Computed values

With r2SCAN+rVV10, we obtain for ZrW₂O₈ [C2/m] a mean atomic volume of 14.3 A^3/atom. Measurements on ZrW2O8 (P213) find a volume of 17.44 Å³/atom (diffraction).
Calculations on Rb3GdO3 [C2/m] with r2SCAN+rVV10 yield a mean atomic volume of 23.5 A^3/atom.
Calculations on TaMnRuSi [F4̄3m] with r2SCAN meta-GGA yield a mean atomic volume of 13.3 A^3/atom.
With r2SCAN+rVV10, we obtain for Ba₂AgNpS₅ [Cmc2₁] a mean atomic volume of 26.0 A^3/atom.
Calculations on TlGeI₂Br [I4cm] with r2SCAN+rVV10 yield a mean atomic volume of 36.6 A^3/atom.
With r2SCAN+U, we obtain for Rb4PbCu3F12 [Im-3m] a mean atomic volume of 15.5 A^3/atom.
Calculations on Zr₂Pt₉Au [P4/mmm] with r2SCAN meta-GGA yield a mean atomic volume of 16.1 A^3/atom.
With r2SCAN meta-GGA, we obtain for HfNbMnFe [F4̄3m] a mean atomic volume of 14.8 A^3/atom.
With r2SCAN meta-GGA, we obtain for W₂MoNiB₃ [Cmcm] a mean atomic volume of 10.2 A^3/atom.
With r2SCAN meta-GGA, we obtain for BaIn5 [Cmmm] a mean atomic volume of 29.4 A^3/atom.
With r2SCAN meta-GGA, we obtain for TiOF₂ [P4/mmm] a mean atomic volume of 14.0 A^3/atom.
Calculations on Ca₂Pt₃Al₉ [Cmcm] with r2SCAN meta-GGA yield a mean atomic volume of 16.9 A^3/atom. As measured, it has a volume of 16.90 Å³/atom (293 K, diffraction).
Calculations on Nb3B4 [Immm] with r2SCAN meta-GGA yield a mean atomic volume of 10.5 A^3/atom. When it is measured, the volume is 10.97 Å³/atom (diffraction).
With r2SCAN+rVV10, we obtain for C₁₀H₈N₂O₇P₂Sn₃ [P1̄] a mean atomic volume of 12.2 A^3/atom.
Calculations on Hf3Ru3Ge2Si [P-62m] with r2SCAN meta-GGA yield a mean atomic volume of 15.9 A^3/atom.
With r2SCAN meta-GGA, we obtain for SrCaZr₂O₆ [Cmmm] a mean atomic volume of 13.6 A^3/atom.